DFT results

monoclinic WAlS4 (C2/m) by r²SCAN => mean distance from the S site to its 3 nearest neighbours 2.441 Å
ZnCd3SeTe3 (Pmm2) by GW (G0W0@r2SCAN) => calculated smallest direct gap 1.541 eV
tetragonal HfAu5Al (P4/mmm) by WC => density of states within about 0.2 eV of the Fermi level 0.490 states/eV per atom
rhombohedral V2CGe (R3m) by r²SCAN => density 6.625 g/cm³, mean distance to the nearest neighbour 2.172 Å, lattice constant a 2.968 Å, lattice constant c 18.39 Å, shortest distance from V to another atom 2.026 Å [experiment: V2CGe (P63/mmc): density = 6.5 g/cm³]
Cs2PtI2Br2 (Pmm2) by HSE => volume 48.1 Å³/atom
tetragonal Hf2CuSn (P4/mmm) by r²SCAN (remark: without LO-TO splitting) => highest zone-center phonon 196 cm-1
tetragonal Ge3Si2C (I-4m2), at a pressure of 2.5 GPa by r²SCAN => lattice constant a 3.667 Å, lattice constant c 15.70 Å, density 4.500 g/cm³, mean distance to the nearest neighbour 2.221 Å, shortest distance from Si to its first shell of neighbours 2.322 Å, longest distance from Si to its first shell of neighbours 2.330 Å
rhombohedral Cu3C (R-3c) by r2SCAN+rVV10 => formation energy 0.62 eV/atom
tetragonal PVO4 (I41/amd) by r²SCAN => density of states within about 0.4 eV of the Fermi level 0.242 states/eV per atom, spin polarisation near the Fermi level 100 %, largest spin moment on one atom 1.794 μB [experiment: PVO4 (Cmcm): ordered moment = 0.8 μB (for V, at 2 K, by neutron diffraction, on a powder)]
hexagonal Ta2W3N5 (P-6m2) by optPBE-vdW => formation energy -0.59 eV/atom
trigonal B3P2N (P3m1) by GGA-PBEsol => elastic Debye temperature 1047 K, hole mass (harmonic mean over directions) 0.381 m_e
hexagonal Nb4B2SnTe (P-6m2), uniaxial [11-20] strain of -1.2% by GGA-PBEsol => volume 16.1 Å³/atom